First-principles data

- tetragonal dilithium tetrachlorozincate (Li2ZnCl4) (space group P-42m, tetragonal): r²SCAN+D3(BJ) volume 21.9 Å³ per atom [lab value: Li2ZnCl4 (Fd-3m): volume 19.77 Å³/atom (diffraction)]
- tetragonal SnZnCa2 (space group P4/mmm, tetragonal): HSE12s lowest optical phonon at the zone centre (negative if imaginary) 38.07 cm⁻¹
- hexagonal LiBaSi (space group P63/mmc, hexagonal): AM05 density of states within about 0.2 eV of the Fermi level 1.530 states/eV per atom
- cubic AlLiK2H6 (space group Fm-3m, cubic): r²SCAN+D3(BJ)-ATM formation energy -0.39 eV per atom